First-principles data

| formula | symmetry | case | method | remark | result | measured |
|---|---|---|---|---|---|---|
| In3Ag3Au2 | Pmm2 | uniaxial [100] strain of -3% | PBEsol | - | lattice parameter a 3.051 Å; length of lattice vector b 9.397 Å; unit-cell parameter c 5.203 Å; volumetric mass density 11.82 g/cc; average nearest-neighbor distance 2.886 Å; shortest In–neighbor distance in the first coordination shell 2.873 Å | - |
| ordered Ga0.5Al0.5N | Cm | - | HSEsol | - | calculated band gap 4.0 eV | - |
| RuSe2 (ruthenium diselenide) | Pnnm | constrained to the FeSe2 lattice | PBE | - | θD from the mean sound velocity 431.0 K | - |
| CdLi3 | Fm-3m | - | PBEsol | - | second-order elastic constant C44 20.97 GPa; Poisson's ratio (Voigt–Reuss–Hill average) 0.331 | - |
| ordered Sn0.125Si0.875C | Pm | +2.25% [010]/[001] shear strain | r²SCAN | - | static relative permittivity 10 | - |
| TaNbC | P-3m1 | +1.5% biaxial strain in the (11-20) plane, other dimensions held | PBE | - | wavenumber of the lowest-lying optical phonon at the Brillouin zone centre (negative if imaginary) 69.38 cm^-1 | - |
| PtNiLiO4 | Pmc2_1 | - | PBE+U | - | mean atomic volume 10 A^3/atom | - |
| CuAu-ordered AlGaAs2 | P-4m2 | - | PET-OMAD-S+D3(BJ) (machine-learned potential) | - | mean atomic volume 22 A^3/atom | - |
| NbSiC2 | P63mc | - | r2SCAN+rVV10+SOC | - | calculated band gap 0.0 eV | - |
| Ruddlesden-Popper strontium orthotitanate | I4/mmm | biaxial ε∥ = +2%, (110) plane | PBE | - | mean atomic volume 14 A^3/atom | unstrained Sr2TiO4 (I4/mmm): volume 13.58 Å³/atom (diffraction) |
| NbMoGe2Si2 | Pm | +1.5% biaxial strain in the (001) plane | r²SCAN | - | calculated band gap 0.0 eV | - |
| Sr2NiMoO6 | I4/m | +3% uniaxial strain along [100], other dimensions held | r2SCAN+rVV10 | - | largest local spin magnetic moment μ_spin 1.680 μB | unstrained Sr2NiMoO6 (I4/m): ordered moment 1.88 μB (for Ni, 20 K, neutron powder diffraction) |
| TiSnPb2O6 | P4/mmm | - | rSCAN | doubtful: it includes the strain energy of another functional's geometry | formation energy per atom -2.1 eV atom⁻¹ | - |
| V2S5 | Cmmm | at 1 GPa | PBE | - | total magnetic moment per atom 0.1 μB/atom | - |
| Heusler InScNi2 | - | - | PBE | - | average DOS within approximately ±0.2 eV of the Fermi level 0.634 states/eV per atom; Fermi-surface average of vF 4.880 10⁵ m/s; intraband plasma frequency ωp (isotropic average) 5.205 eV; orientationally averaged ρλ figure of merit 9.370 10⁻¹⁶ Ω m² | - |
| MgCaAsI | Pmm2 | biaxial ε∥ = +1%, (001) plane | PBEsol | - | static relative permittivity 10 | - |